Computed values

[r2SCAN+rVV10+SOC] Si2 Zr1 (C2/c), In replacing Si (In(Si)) (next to 4 Si and 4 Zr), substituted fraction x = 1/20 (remark: doubtful: it includes the strain energy of another functional's geometry): substitution energy E_sub = 0.57 eV
[hybrid DFT (HSE06)] (110)-oriented Ga4 O8 Si1 surface (C2/m), 8.5 Å thick film: E_vac − E_CBM = 4.52 eV
[DD-RSH-CAM] Ga3 In1 S4 (R3m), neutral S vacancy defect (Vac(S)) (site 1 of 4), 32-atom host supercell: calculated largest E_g near the Fermi energy = 1.283 eV, calculated energy gap between occupied and unoccupied states = 1.283 eV
[MACE-MPA-0 (machine-learned potential)] Ti3Ru4Al (Pmmm): shear modulus (VRH average) = 120.7 GPa, VRH Young's modulus = 308.4 GPa, isotropic Poisson ratio (VRH) = 0.278, longitudinal wave speed c_L in a polycrystal = 6.865 km s⁻¹, aggregate shear-wave velocity V_S = 3.806 km s⁻¹, Debye temperature from elastic wave velocities = 519.7 K
[DFT (r2SCAN)] In1 N4 Sc3 (Pmmn): mean atomic volume = 11.7 Å^3/atom
[r2SCAN+SOC] Ag3 Ba2 Ga1 Sn4 (P-4m2), In replacing Ag (In(Ag)) (4-fold site), substituted fraction x = 1/12 (remark: doubtful: it includes the strain energy of another functional's geometry): substitution energy E_sub = -0.35 eV
[MS1] As2 Ga3 In1 N2 (Cmm2), C replacing N (C(N)), substituted fraction x = 1/8: electronic DOS in a window of about ±0.4 eV centered on the Fermi energy = 0.141 states/eV per atom
[DFT (PBEsol)] CaCu6Si2 (P4/mmm): electronic DOS in a window of about ±0.4 eV centered on the Fermi energy = 0.298 states/eV per atom
[DFT (PBEsol)] (010)-oriented C1 Nb1 V2 surface (Cmcm), 4.4 Å thick film: γ_surf = 3.04 J/m^2
[DFT (r2SCAN)] Co1 Si2 Zr1 (Immm), Nb replacing Zr (Nb(Zr)) (14-fold site), substituted fraction x = 1/8: lattice parameter a = 3.855 Å, b = 8.089 Å, c = 14.84 Å, average bond length at the dopant site (14 nearest neighbors) = 3.016 Å, lattice volume change on a per-atom basis = -0.608 %
[hybrid DFT (HSE06)] Cu3 Nb2 O8 (P-1), Au replacing Cu (Au(Cu)) (site 1 of 2), substituted fraction x = 1/6 (remark: not the ground state; doubtful): calculated largest E_g near the Fermi energy = 1.557 eV [experiment: Cu3 Nb2 O8 (P-1): band gap 2.5 eV (film, 145 nm, 295 K, UV-vis absorption edge)]
[DFT (PBEsol)] ThCo9Si2 (I41/amd), neutral Co vacancy (10-fold site), 24-atom cell, from the pure elements: ΔE_f = 1.66 eV